Simulation summary

YbAg<sub>4</sub> in #62 | PBEsol, at 300 K with vibrations | atomic volume at 300 K with phonon contributions (PBEsol) 19.15 Å³ per atom
inverse perovskite Ba3PbO in Pm-3m | PBEsol, at 300 K with vibrations | atomic volume at 300 K with phonon contributions (PBEsol) 32.28 Å³ per atom; vs measured: volume = 32.54 Å³/atom (diffraction)
Th<sub>2</sub>CO in #166 | PBEsol, at 300 K with vibrations | atomic volume at 300 K with phonon contributions (PBEsol) 17.39 Å³ per atom
DyMg<sub>5</sub>CuAg<sub>3</sub> in #99 | PBEsol, at 300 K with vibrations | atomic volume at 300 K with phonon contributions (PBEsol) 19.52 Å³ per atom